DFT results

[PET-OMAD-S (machine-learned potential)] ordered Cd0.5Zn0.5Se (#160): volume = 25.2 A^3/atom
[optB88-vdW] GeSc2TiO6 (#146): volume = 12.1 A^3/atom
[PBE+D3(BJ)] Sn3ZnO4 (#25): volume = 17.4 A^3/atom
[PW91] Pb3Ge2Si (#156): volume = 33.3 A^3/atom
[MACE-MPA-0 (machine-learned potential)] Hf4N3 (#139): volume = 13.3 A^3/atom
[SevenNet-0+D3(BJ) (machine-learned potential)] M'-type YTaO4: volume = 12.4 A^3/atom [experiment: volume = 12.25 Å³/atom (diffraction)]
[LDA] 4H-Ag: volume = 16.0 A^3/atom [experiment: volume = 18.04 Å³/atom (diffraction)]
[LDA] ordered Hf0.5Ti0.5N (#187): volume = 10.2 A^3/atom
[PBEsol] PdAu (#187): volume = 15.8 A^3/atom
[MACE-MPA-0 (machine-learned potential)] L12 Ni3Pd (Pm-3m): volume = 12.1 A^3/atom
[MS2] ordered Ba0.5Sr0.5TiO3 (#225): volume = 12.4 A^3/atom
[PET-MAD-S 1.6 (machine-learned potential)] MgAl (Fd-3m): volume = 18.8 A^3/atom
[PBE] ordered CdTe0.25S0.25Se0.5 (#8): volume = 30.4 A^3/atom
[PBE+D3(BJ)] 2H-TaS2 (P63/mmc): volume = 18.4 A^3/atom [experiment: volume = 19.18 Å³/atom (diffraction)]
[PBE] ordered Si0.5Sn0.375Ge0.125 (#6): volume = 26.6 A^3/atom
[PBE] ZrGeO4 (I41/a): volume = 10.9 A^3/atom [experiment: volume = 10.41 Å³/atom (diffraction)]
[r2SCAN] PaSO (#216): volume = 18.2 A^3/atom
[PBE] CsKTe3 (#36): volume = 43.5 A^3/atom
[PBEsol] MgBi (#187): volume = 26.7 A^3/atom
[PET-OMat-S (machine-learned potential)] YInGa3Al3N8 (#6): volume = 12.6 A^3/atom
[PBEsol+D3(BJ)-ATM] ordered Zn0.75Hg0.25Te (#215): volume = 28.5 A^3/atom
[PET-OMat-S (machine-learned potential)] NbMnN (#109) (remark: doubtful: it relaxed to a cell whose proportions differ from the given one's by over 8%): volume = 12.6 A^3/atom
[rigid-ion Morse (force field)] ordered Sn0.5Ge0.5O2 (#14): volume = 10.6 A^3/atom
[r2SCAN] SnSi3SSe7 (P1): volume = 27.5 A^3/atom